Calculated properties

| Crystal | Symmetry | Case | Functional | Remark | Volume per atom [Å3/atom] | experiment |
|---|---|---|---|---|---|---|
| hexagonal PbTe | P63/mmc | - | LDA | - | 40 | PbTe (Fm-3m): volume 33.60 Å³/atom (diffraction) |
| trigonal PbInAlF6 | P312 | - | r2SCAN | - | 18 | - |
| monoclinic InGa4As5 | Cm | - | HSE06 | - | 24 | - |
| monoclinic Ta2O5 | C2/m | (010) plane strained biaxially by -2.25% | SevenNet-l3i5 (machine-learned potential) | - | 18 | unstrained Ta2O5 (Pmmm): volume 12.73 Å³/atom (diffraction) |
| tetragonal WFeRu6 | P4/mmm | - | MACE-MPA-0 (machine-learned potential) | not the ground state | 14 | - |
| SrCdSSe | R3m | - | SCAN+rVV10 | - | 25 | - |
| monoclinic HfTiVTa2C5 | Pm | (001) plane strained biaxially by +1.6% | MACE-MPA-0 (machine-learned potential) | - | 11 | - |
| orthorhombic TiCoRhSi | Cmmm | (001) plane strained biaxially by +1% | PET-OMat-S (machine-learned potential) | - | 13 | - |
| hexagonal Au5Zn | P-62m | - | LDA | - | 16 | - |
| hexagonal Nb2AuC | P63/mmc | - | PBEsol | - | 15 | - |
| orthorhombic VRh | Cmmm | - | PET-OMat-S (machine-learned potential) | - | 14 | VRh (P4/mmm): volume 13.58 Å³/atom (diffraction) |
| InAl5P2As4 | P3m1 | at 0.5 GPa | PET-OMAD-S (machine-learned potential) | - | 23 | - |
| Ga3AlSe3S | P3m1 | -0.75% biaxial strain in the (0001) plane | rev-vdW-DF2 | - | 24 | - |
| 3R-CuInO2 | - | - | LDA | - | 13 | volume 13.60 Å³/atom (diffraction) |
| tetragonal Hg2GePbP4 | I-4 | - | SevenNet-0 (machine-learned potential) | - | 26 | - |
| tetragonal PtPd5As | P4/mmm | (001) plane strained biaxially by +0.75% | PBEsol | - | 15 | - |
| monoclinic HgScAlSe2Te2 | C2 | - | r2SCAN | - | 32 | - |
| orthorhombic Ir2AgRu4 | Imm2 | pressure: 6 GPa | r2SCAN | - | 14 | - |
| CrF6 | R-3 | at 4 GPa | LDA+U | - | 10 | - |
| Lu4ScAl5 | P4/mmm | - | PBEsol | - | 20 | - |
| monoclinic Ta2Te3 | C2/m | (001) plane strained biaxially by +0.5% | r2SCAN+D3(BJ) | - | 27 | unstrained Ta2Te3 (C2/m): volume 25.83 Å³/atom (diffraction) |
| monoclinic Au6In2Ag | C2/m | - | PBEsol | - | 18 | - |
| orthorhombic Nb8Sn3AuC4 | Imm2 | pressure: 1.5 GPa | PBEsol | - | 15 | - |
| tetragonal MgCu2F12 | P-4m2 | - | rev-vdW-DF2 | - | 13 | - |
| trigonal Ga3PAs2 | P-3m1 | - | r2SCAN | - | 18 | - |
| monoclinic Sn | C2/m | - | PET-OMat-S (machine-learned potential) | - | 40 | Sn (I41/amd): volume 27.05 Å³/atom (diffraction) |
| tetragonal LaAgTiO4 | P4/nmm | - | PBEsol | - | 13 | volume 13.31 Å³/atom (diffraction) |
| monoclinic Zr3Hf5Si8 | Pm | - | PBEsol | - | 17 | - |
| tetragonal Sb2O3 | P-421c | - | MS2 | - | 16 | Sb2O3 (Fd-3m): volume 17.34 Å³/atom (diffraction) |
| C4H6I2N2Zn | Cmcm | at 0.5 GPa | r2SCAN+D3(BJ)-ATM | - | 16 | C4H6I2N2Zn (Cmcm) at ambient pressure: volume 17.37 Å³/atom (220 K, diffraction) |
| orthorhombic TaNb3W2Mo6 | Immm | - | SevenNet-0 (machine-learned potential) | - | 17 | - |
| tetragonal Na2ZnSiSe4 | I-4 | pressure: 4 GPa | PBEsol | - | 22 | - |